[r²SCAN+rVV10] Ra3ScPo2S3 (space group P63/mcm): cell volume per atom = 33.6 Å3/atom
[DFT-r2SCAN] RbIr2B2 (001) (space group I4/mmm): work function Φ = 1.41 eV
[DFT-r2SCAN] NdNiRuAs2 (space group P4/nmm): ρ_calc = 8.80 g/cm3, energy relative to competing phases = -15 meV atom⁻¹, N(EF) = 0.56 per eV per atom
[our DFT code (r²SCAN)] GeO2, doped with 10^18 cm⁻³ Al, grown at 1100 °C with anion share 1 and 10^0 bar of hydrogen (remark: hydrogen from H2 or its compound with the anion, whichever gives it the lower chemical potential): EF at room temperature = 0.118 eV, log₁₀ of the charge carried by compensating defects in e per cm³ = 13.78, log₁₀ of the solute saturation concentration in cm⁻³ = 20.61, dopant supersaturation = -1.46 eV
[r²SCAN+rVV10] Sr3BiN (110) (space group Pm-3m): specific surface energy = 0.87 J/m2
[DFT-r2SCAN] NiPtGe (space group Pnma), (101) surface, no spin: specific surface energy = 1.43 J/m2
[DFT-r2SCAN] LaPtSi3 (space group P4/nmm): total magnetic moment per atom = 0.00 μB per atom
[DFT-r2SCAN] PbF2 (space group Fm-3m): cell volume per atom = 17.3 Å3/atom; vs measured: volume = 17.46 Å³/atom (diffraction)
[VASP (PBEsol with hybrid band edges)] WS2, doped with 10^20.7 cm⁻³ Nb, grown at 900 °C with anion share 0.9: common logarithm of the number of holes per cubic centimeter = 20.70, dopant supersaturation = 0.197 eV
[our DFT code (r²SCAN)] GaAs, doped with 10^17 cm⁻³ Cd, grown at 700 °C with anion share 0.4: common logarithm of the number of holes per cubic centimeter = 16.97, acceptor binding energy = 0.0278 eV, dopant supersaturation = -0.737 eV
[VASP (PBEsol)] InAs–GaAs alloy (47% GaAs) doped with Cd to 10^18.45 cm⁻³, grown at 600 °C, anion share 0.2 and a hydrogen partial pressure of 10^−1 bar, with a post-growth anneal at 400 °C: common logarithm of the number of holes per cubic centimeter = 18.53, acceptor binding energy = 0.0203 eV, dopant supersaturation = -0.188 eV
[DFT-r2SCAN] Al5O6(BO3) (space group Cmc21): cell volume per atom = 10.9 Å3/atom; vs measured: volume = 10.91 Å³/atom (diffraction)
[our DFT code (PBEsol)] AlN: AlN with 1 Ge, 1 O and 1 H added, and 1 Al and 2 N removed, structure 21cdae: energy change from the start = -2.68 eV
[VASP (PBE-D3)] OFF-framework SiO2 at 355 K and 1 bar, SF6/N2 mixture with 10% SF6, desorption pressure 0.02 bar: fraction released = 30.1 %
[DFT-HSE06] Ca2HgBr6 (space group R-3): calculated bandgap = 3.40 eV
[our DFT code (PBEsol)] Si: the Si(001) surface with 1 B, 4 P and 1 H added, structure 9caa70: energy change from the start = 0.62 eV
[DFT-r2SCAN] double perovskite Sr2YNbO6: E_form = -3.39 eV per atom
[r²SCAN+D4] Ge2SeS (space group P21/m): cell volume per atom = 22.6 Å3/atom
[r²SCAN+rVV10] perovskite-type LaRh3B: ρ_calc = 9.96 g/cm3, energy relative to competing phases = -41 meV atom⁻¹, crystal binding energy relative to isolated atoms = 6.33 eV per atom, N(EF) = 0.59 per eV per atom
[r²SCAN+rVV10] BiSb3Se6 (space group Pmc21): ρ_calc = 6.24 g/cm3, energy relative to competing phases = 5 meV atom⁻¹, crystal binding energy relative to isolated atoms = 3.04 eV per atom
[DFT-PBEsol] 2H-BP (thickness 20 µm, doping 4e15 cm⁻³): mixing energy relative to the binary end members = 7.2 meV atom⁻¹
[r²SCAN+rVV10] Ag2ICl (space group R-3m): ρ_calc = 6.47 g/cm3, energy relative to competing phases = 24 meV atom⁻¹, crystal binding energy relative to isolated atoms = 2.72 eV per atom
[our DFT code (PBE)] Re (10-12) twin with Be and Si: grain boundary energy = -0.486 J/m2, interfacial work of separation = 5.72 J/m2, embrittling potency of the solute = 0.447 eV per solute
[DFT-PBEsol] 20 µm, 9×10¹⁵ cm⁻³ doped 3C-AlGa3N4 drift region: mixing energy relative to the binary end members = 11.9 meV atom⁻¹
[our DFT code (PBE)] +1% strained Pt/Pd/Au(111) surface at a temperature of 300 °C and a pressure of 100 Pa (remark: counted from water less hydrogen): energy of adsorbed oxygen = 0.47 eV
[DFT-r2SCAN] KNa4Cl5 (space group R-3m): ρ_calc = 2.16 g/cm3, energy relative to competing phases = 12 meV atom⁻¹, crystal binding energy relative to isolated atoms = 3.28 eV per atom
[DFT-r2SCAN] NaHgF3 (space group Pnma): cell volume per atom = 14.8 Å3/atom
[r²SCAN+rVV10] Y2MgOs (space group Fm-3m), (100) surface: work function Φ = 3.29 eV
[DFT-PBE] PtIn3 (space group P42/mnm): total magnetic moment per atom = 0.00 μB per atom
[DFT-PBEsol] Li2MoO4 (space group P21/c): E_form = -2.18 eV per atom; vs measured: Li2MoO4 (R-3): formation enthalpy = -363.36 kcal/mol (298 K)
[VASP (PBEsol with hybrid band edges)] GaSb:Si (N_Si = 10^19 cm⁻³, T_growth = 700 °C, anion share = 0) (remark: in holes, at the solubility limit): log₁₀(doping limit/cm⁻³) = 19.96
[DFT-PBE] LaNiAs (space group P-6m2): calculated bandgap = 0.00 eV